DFT results

Calculations on ScZrN2 (R-3m) with HSE yield a computed band gap of 0.00 eV.
Calculations on the (010) surface of PbHfO3 (P21/m) (8.6 Å film) with LAK yield a computed band gap of 3.31 eV. In the lab, bulk PbHfO3 (perovskite, Pbam) shows a band gap of 3.4 eV (optical measurement).
With GGA-PBEsol, we obtain for the (100) surface of V5Mo2 (C2/m) (9.0 Å film) a computed band gap of 0.00 eV.
With HSE, we obtain for an In3Ir2(0001) slab (#164) (16.5 Å film) a computed band gap of 0.00 eV.